DFT results

1. YbTe (space group Fm-3m): DFT-PBEsol elastic tensor component C33 122 GPa, elastic tensor component C44 20.0 GPa, elastic tensor component C66 20.0 GPa
2. PbCl2-type SnCl2, lattice parameters and atomic positions from r2SCAN+rVV10: DD-RSH-CAM with spin-orbit coupling calculated minimum direct energy gap 4.79 eV [experimental value: band gap = 3.9 eV (300 K, diffuse reflectance)]
3. antifluorite K2O (space group Fm-3m): r²SCAN+D4 ΔEf -1.19 eV/atom [experimental value: formation enthalpy = -86 kcal/mol (298 K)]
4. rhodochrosite (MnCO3): HSEsol, Reuss's bound, as under hydrostatic pressure bulk modulus B0 111 GPa [experimental value: bulk modulus = 107 GPa (calcite structure, powder, 300 K, high-pressure energy-dispersive XRD)]
5. parascandolaite (MgKF3): DFT (r2SCAN) (remark: the highest polar mode's) TO phonon frequency at Γ 475 cm-1
6. marcasite-type CrSb2: BLYP atomic volume 24.9 A^3/atom [experimental value: volume = 22.59 Å³/atom (diffraction)]
7. ZrCl3 (space group #193): revTPSS (remark: it relaxed far from the starting structure) atomic volume 40.3 A^3/atom [experimental value: ZrCl3 (C2/m): volume = 40.84 Å³/atom (diffraction)]
8. NZP-type RbTi2P3O12: DFT-PBE ΔEf -2.55 eV/atom